{"compound": "cubic Mg", "space_group": "Fm-3m", "method": "PBE", "cell volume per atom [Å³/atom]": 23.0, "observed": "Mg (P63/mmc): volume = 23.24 Å³/atom (diffraction)"}
{"compound": "orthorhombic ordered Zr0.5Ti0.5Si", "space_group": "Pmn21", "system": "neutral titanium-on-zirconium antisite defect, 32-atom supercell", "method": "r²SCAN", "DOS within ~0.4 eV of E_F [states/eV per atom]": 0.356}
{"compound": "monoclinic MgCdSn2Si4O12", "space_group": "C2", "method": "MACE-MPA-0 (machine-learned potential)", "formation enthalpy [eV atom⁻¹]": -2.44}
{"compound": "InSbSe3", "system": "sheet", "method": "PBE", "remark": "doubtful", "ionization potential [eV]": 5.82}